## LiAgSr2As2 (P-4m2)
HSE06 results
calculated E_gap: 0.75 eV

## In3BSbAs3 (R3m)
PBEsol results
incompressibility: 61 GPa

## Hf2SSe2Te (P3m1)
r2SCAN results
remark: doubtful: it includes the strain energy of another functional's geometry
formation energy: -1.47 eV per atom

## BaCaAuAs (F-43m)
PBEsol results
remark: without LO-TO splitting
top zone-centre optical mode: 137 cm^-1

## Li2Sr2BrCl5 (P1)
PBEsol results
static dielectric constant: 8.5

## Zr3C (C2/m)
HISS results
volume: 19.2 Å3/atom

## Mg2GeO4 (Imma), +1% uniaxial strain along [001]
HSE06 results
remark: without LO-TO splitting
top zone-centre optical mode: 810 cm^-1
lab value: unstrained Mg2GeO4 (Fd-3m): highest zone-centre phonon = 777 cm⁻¹ (powder, Raman)

## Ti3Ir2Pt (P4/mmm), (001) in-plane biaxial strain of +2.4%, no out-of-plane cell relaxation
HSE06 results
remark: without LO-TO splitting
top zone-centre optical mode: 306 cm^-1

## Hg7S2Se3Te2 (R3m)
Stillinger-Weber (force field) results
volume: 28.6 Å3/atom

## In2AlP2As (P3m1), (0001) in-plane biaxial strain of -4.5%, no out-of-plane cell relaxation
HSE06 results
calculated E_gap: 1.85 eV

## B1 CdS, (001)-plane biaxial strain: -1%
HSE06 results
calculated smallest direct gap: 2.617 eV
lab value: unstrained CdS (wurtzite, P63mc): band gap = 2.5 eV

## Ag2CdPbTe4 (I-42m)
PBEsol results
remark: without LO-TO splitting
top zone-centre optical mode: 147 cm^-1

## Sc2NiIn (P4/mmm)
HSE06 results
DOS near EF (about ±0.2 eV): 0.350 states/eV per atom
average band velocity magnitude at EF: 6.691 10⁵ m/s
Voigt–Reuss–Hill shear modulus: 43.47 GPa
E_Hill: 111.7 GPa
elastic stiffness c11: 145.3 GPa
elastic stiffness c12: 55.51 GPa

## BaCdCu2P2 (P-3m1)
HSE06 results
wavenumber of the lowest-lying optical phonon at the Brillouin zone centre (negative if imaginary): 77.53 cm^-1

## Cd5Se4Te (R-3m)
PET-MAD-S 1.6 (machine-learned potential) results
formation energy: -0.60 eV per atom

## Ge2SiC (P-4m2)
GFN1-xTB (tight binding) results
volume: 18.0 Å3/atom